Simulation summary

B20 FeGe (P213) by vdW-DF2 (remark: in its own antiferromagnetic order) => net magnetization 0.00 μ_B/atom; vs observed: saturation moment per atom 0.5 μB (B20, bulk, field-saturated helimagnet)
orthorhombic PdTi martensite by DFT (LDA) => formation energy -0.58 eV atom⁻¹
Pd3Li2B (#212) by BEEF-vdW => volume 13.5 Å^3/atom; vs observed: volume 12.83 Å³/atom (diffraction)
marokite (Mn2CaO4) by revPBE+D3 => volume 10.9 Å^3/atom; vs observed: volume 10.64 Å³/atom (2 K, diffraction)
CrPdO2 (#166) by B3LYP (remark: in its own antiferromagnetic order) => net magnetization 0.00 μ_B/atom
rock salt lithium hydride by HSEsol => frequency of the highest optical mode at Γ with LO–TO splitting 1130 cm⁻¹, long-wavelength LO phonon frequency ω_LO 1130 cm⁻¹; vs observed: zone-centre LO phonon 1120 cm⁻¹ (NaCl type, infrared reflectivity oscillator fit)
skutterudite rhodium triarsenide by MS2 => formation energy -0.51 eV atom⁻¹
diamond-cubic Ge (Fd-3m) by MS2 => long-wavelength transverse optical (TO) phonon frequency 297 cm⁻¹, long-wavelength LO phonon frequency ω_LO 297 cm⁻¹; vs observed: zone-centre TO phonon 9.02 THz (diamond), zone-centre LO phonon 37 meV, or 298 cm⁻¹ (300 K)
Os2RbO6 β-pyrochlore by vdW-DF3-opt2 => net magnetization 0.00 μ_B/atom
Au2Nb (#191) by r²SCANh => formation energy -0.17 eV atom⁻¹
perovskite KCuF3 (I4/mcm) by RPBE (remark: in its own antiferromagnetic order) => net magnetization 0.00 μ_B/atom
SrCrO4 (P21/c) by revTPSS => volume 14.5 Å^3/atom; vs observed: volume 14.26 Å³/atom (diffraction)